DFT results

crystal & symmetry & case & functional & remark & result & measured \\
\hline
W & Im-3m, #229 & uniaxial [110] strain of +2.25%, laterally clamped & r²SCAN & - & density of states within about 0.2 eV of the Fermi level 0.402 states/eV per atom; mean Fermi velocity 8.346 10⁵ m/s; Drude plasma energy (mean over directions) 7.263 eV; resistivity times mean free path, ρλ (mean over directions) 9.329 10⁻¹⁶ Ω m²; energy relative to the unstrained cell 11.78 meV/atom; uniaxial stress, positive in tension 10.47 GPa & W (Im-3m): product of resistivity and mean free path 10.1 10⁻¹⁶ Ω m² (film, by Fuchs' model, Fuchs-Sondheimer fit of resistivity against thickness); unstrained W (Im-3m): plasma energy 6.2 eV (295 K, Drude fit) \\
ZrTiIr6 & P4/mmm & - & r2SCAN+SOC & - & density of states within about 0.2 eV of the Fermi level 0.672 states/eV per atom & - \\
Zr2TiN & P6_3/mmc, #194 & - & MS-PBEl & - & density of states within about 0.2 eV of the Fermi level 0.816 states/eV per atom & - \\
WCu4 & I4/m, #87 & - & vdW-DF-C09 & - & density of states within about 0.2 eV of the Fermi level 0.703 states/eV per atom & - \\
HfAu2 & I4/mmm, #139 & - & optB88-vdW & - & density of states within about 0.2 eV of the Fermi level 0.521 states/eV per atom; mean Fermi velocity 3.111 10⁵ m/s & - \\
Sc2OS & R-3m, #166 & - & HSE & - & density of states within about 0.2 eV of the Fermi level 0.103 states/eV per atom & - \\
AuSn & P6/mmm, #191 & - & r2SCAN+SOC & - & density of states within about 0.2 eV of the Fermi level 0.471 states/eV per atom & - \\
NiAu4Li & P4/mmm, #123 & - & GGA-PBEsol & - & density of states within about 0.2 eV of the Fermi level 0.477 states/eV per atom & - \\
Fe2PtPd & P4/mmm & +0.8% biaxial strain in the (001) plane & vdW-DF & - & density of states within about 0.2 eV of the Fermi level 0.711 states/eV per atom; mean Fermi velocity 4.163 10⁵ m/s; spin polarisation near the Fermi level -58.08 %; largest spin moment on one atom 2.949 μB & - \\
LaYS2 & R3m, #160 & - & LDA (VWN) & - & density of states within about 0.2 eV of the Fermi level 0.306 states/eV per atom; mean Fermi velocity 3.728 10⁵ m/s & - \\
ZrMoS3Te & P3m1, #156 & - & DFT-LDA & - & density of states within about 0.2 eV of the Fermi level 0.734 states/eV per atom; largest spin moment on one atom 0.001 μB & - \\
EuMn2Sb2 & P-3m1, #164 & - & HSE & not the ground state & density of states within about 0.2 eV of the Fermi level 0.054 states/eV per atom; spin polarisation near the Fermi level -42.91 %; largest spin moment on one atom 7.066 μB & - \\
CaCu2As2 & P-3m1, #164 & - & SCAN & - & density of states within about 0.2 eV of the Fermi level 0.692 states/eV per atom & - \\
Nb5In & P4/mmm, #123 & - & DFT-LDA & - & density of states within about 0.2 eV of the Fermi level 0.734 states/eV per atom & - \\
HfZrMo2Si2 & Cm & on the lattice of HfZrTa2Si2 & HSE03 & - & density of states within about 0.2 eV of the Fermi level 0.470 states/eV per atom & - \\
ZrTiPd2Cu2In2 & P-4m2 & - & WC & - & density of states within about 0.2 eV of the Fermi level 0.478 states/eV per atom & - \\